{"compound": "tetragonal BST50 (BaSrTi2O6)", "space_group": "P4/mmm", "system": "P = 3 GPa", "method": "PET-MAD-S 1.6 (machine-learned potential)", "V/N [Å3/atom]": 12.1}
{"compound": "tetragonal SrCaGaTaO6", "space_group": "I-4", "system": "under biaxial strain of +2.4% in the (001) plane", "method": "DFT (PBEsol)", "V/N [Å3/atom]": 12.2}
{"compound": "hexagonal AuNiIn", "space_group": "P6_3/mmc", "method": "SevenNet-l3i5 (machine-learned potential)", "V/N [Å3/atom]": 16.6}
{"compound": "fcc palladium", "method": "DFT (PBE)", "V/N [Å3/atom]": 15.3, "lab value": "volume 14.75 Å³/atom (diffraction)"}
{"compound": "tetragonal SrCaZr2O6", "space_group": "I-42m", "system": "+2% uniaxial deformation along [001]", "method": "SevenNet-l3i5 (machine-learned potential)", "V/N [Å3/atom]": 14.1}
{"compound": "trigonal PdReSe4", "space_group": "P3m1", "system": "P = 0.5 GPa", "method": "rev-vdW-DF2", "V/N [Å3/atom]": 20.8}
{"compound": "monoclinic Bi2Se3O10", "space_group": "C2/c", "system": "under biaxial strain of -2.4% in the (001) plane", "method": "DFT (PBE)", "V/N [Å3/atom]": 15.4, "lab value": "unstrained Bi2Se3O10 (C2/c): volume 14.59 Å³/atom (173 K, diffraction)"}
{"compound": "rutile titania", "space_group": "P4_2/mnm", "system": "under biaxial strain of -0.75% in the (100) plane", "method": "DFT (PBEsol)", "V/N [Å3/atom]": 10.3, "lab value": "unstrained TiO2 (P42/mnm): volume 10.38 Å³/atom (diffraction)"}